Computed values

At the hybrid DFT (HSE06) level, open-framework Si (Si24) (space group Cmcm) (-0.75% biaxial strain in the (001) plane) shows a computed bandgap of 1.06 eV. Measurements on unstrained Si (orthorhombic o-Si24 (CAS zeolite type), Cmcm) find a band gap of 1.3 eV (quasidirect, approximate).
At the HSE06@PBE level, TlO4I (space group F-43m) shows a computed bandgap of 4.74 eV.
According to hybrid DFT (HSE06), GaAlO3 (space group R-3) has a computed bandgap of 5.95 eV. In the lab, GaAlO3 (alloy, R-3c) shows a band gap of 6.45 eV (film, XPS energy-loss onset).
According to hybrid DFT (HSE06), CdZnTe2 (space group P3m1) has a computed bandgap of 1.47 eV.
According to revPBE, GaInSb2 (space group P3m1) has a computed bandgap of 0.00 eV. As measured, Ga0.5In0.5Sb (alloy, F-43m) has a band gap of 0.43 eV.
According to WC, InGaAl2N4 (space group P-42m) (+0.5% biaxial strain in the (001) plane) has a computed bandgap of 1.87 eV.
According to LAK, Ba2TiSnO6 (space group P4/mmm) (+4.5% uniaxial strain along [110], other dimensions held) has a computed bandgap of 2.15 eV.
According to revPBE, Fe3Co2Ni7 (space group P-4m2) (+2.4% biaxial strain in the (001) plane) has a computed bandgap of 0.00 eV.
At the DFT (PBE) level, Ga3Al2As4P (space group R3m) shows a computed bandgap of 0.73 eV.
At the DFT (r2SCAN) level, VMoGe4 (space group Pmc21) shows a computed bandgap of 0.00 eV.
At the PBEsol+D3(BJ) level, zincblende SiGe (space group F-43m) (at 6 GPa) shows a computed bandgap of 0.31 eV. Experimentally, Si0.5Ge0.5 (alloy, amorphous) has an optical gap of 1.43 eV (film, hydrogenated a-Si,Ge:H, about 50 at.% Ge, magnetron sputtered, Tauc plot).
At the DFT (PBEsol) level, NaAg3Li4S4 (space group P-43m) (+2% biaxial strain in the (001) plane) shows a computed bandgap of 0.86 eV.
At the HSE06@PBE level, sinoite (Si2N2O) (-2.4% biaxial strain in the (001) plane) shows a computed bandgap of 6.91 eV.
According to PBEsol0, KHgSb (space group P63/mmc) (remark: doubtful: the step to a band edge, which was taken from another method's bands, may not hold here) has a computed bandgap of 0.73 eV. When it is measured, the band gap is 0.2 eV (roughly, an indirect gap, at 10 K, by angle-resolved photoemission, on a single crystal).
At the DFT-LDA level, PtAl4 (space group C2/m) (at 10 GPa) shows a computed bandgap of 0.00 eV.
According to B3LYP, ZnGeN2 (space group R3m) has a computed bandgap of 0.99 eV. In the lab, ZnGeN2 (Pna21) shows a band gap of 3.2 eV (powder, diffuse reflectance at room temperature).
According to SCAN, TiAlSc2O6 (space group R32) has a computed bandgap of 1.12 eV.
At the B3LYP level, KRbSeBr6 (space group P4/nmm) shows a computed bandgap of 2.99 eV.
According to HSEsol, NaInO2 (space group R-3m) has a computed bandgap of 2.09 eV. In the lab, NaInO2 (rhombohedral delafossite, R-3m) shows a band gap of 3.9 eV (powder, diffuse reflectance spectroscopy).
At the hybrid DFT (HSE06) level, MgCoO2 (space group Pmn2_1) (remark: not the ground state) shows a computed bandgap of 2.67 eV.
At the PBE0@PBE level, NaLiNb2O6 (space group R3) (+2% biaxial strain in the (0001) plane) shows a computed bandgap of 5.67 eV.
At the rev-vdW-DF2 level, CdCl2-type NiCl2 (space group R-3m) (+1% biaxial strain in the (0001) plane) shows a computed bandgap of 0.84 eV. Experimentally, unstrained NiCl2 (R-3m) has a band gap of 4.7 eV (single crystal, 100 K, photoconductivity).
At the r2SCAN+rVV10 level, Pb2Si3Ge5 (space group R3m) shows a computed bandgap of 0.00 eV.
At the HSE06@PBE level, Al3SbAs2 (space group Imm2) shows a computed bandgap of 1.64 eV.